Computed values

Crystal, Space group, Theory, Remark, Cell volume per atom [Å³/atom], experiment
rhombohedral RuAg, R-3m, CHGNet 0.3.0 (machine-learned potential), -, 16, -
tetragonal ordered Ga₀.₅Al₀.₅Bi, I-42d, PET-OMat-S (machine-learned potential), -, 34, -
GaAl7Sb4As4, Pmm2, HSE, -, 26, -
tetragonal Al₂BAs₃, I-4m2, GGA-PBEsol, -, 20, -
orthorhombic Zn₃Ca₂, Immm, BLYP, -, 23, -
tetragonal Ir₂LaSi₂, P4/nmm, GGA-PBEsol, -, 17, Ir2LaSi2 (I4/mmm): volume = 17.18 Å³/atom (diffraction)
tetragonal YLa₄Se₅, I4/mmm, r²SCAN, -, 28, -
tetragonal CoZrGe, P4/nmm, PET-OMat-S (machine-learned potential), -, 16, -
RhAu8, I4/mmm, MACE-MPA-0 (machine-learned potential), -, 18, -
orthorhombic CuGeO₃, -, CHGNet 0.3.0+D3(BJ) (machine-learned potential), not the ground state, 12, volume = 11.98 Å³/atom (diffraction)
rutile-type ZrO₂, -, GGA-PBEsol, -, 13, ZrO2 (P21/c): volume = 11.72 Å³/atom (diffraction)
TlBr, Cmcm, DFT-LDA, -, 30, TlBr (Pm-3m): volume = 31.52 Å³/atom (diffraction)
Ta6VFe, I4/mmm, r²SCAN, -, 16, -
USeTe, Pnma, GGA-PBEsol, -, 24, -
Cd2HfSnO6, P21/c, GGA-PBEsol, -, 12, -
orthorhombic RuZr₃O, Cmcm, r²SCAN, -, 17, -
Ca6La3AlGa2N3, C2/m, PET-MAD-S 1.6 (machine-learned potential), -, 24, -
tetragonal Al₆Co₂Pt₂RhRu, I4mm, GGA-PBEsol, -, 13, -
tetragonal Pt₃Fe, I4/mmm, r²SCAN, -, 15, Pt3Fe (Pm-3m): volume = 14.42 Å³/atom (diffraction)
BaSr3Ni2H8, Amm2, vdW-DF3-opt2, -, 15, -
Lu6IrTe2, P-62m, r²SCAN, -, 25, -
A-type Y2O3, P-3m1, GGA-PBEsol, -, 13, Y2O3 (Ia-3): volume = 14.91 Å³/atom (diffraction)
orthorhombic AuKO₂, Cmcm, r²SCAN+D4, -, 19, AuKO2 (Pmmm): volume = 15.75 Å³/atom (diffraction)
WMoRu5Ag, Amm2, GGA-PBEsol, -, 14, -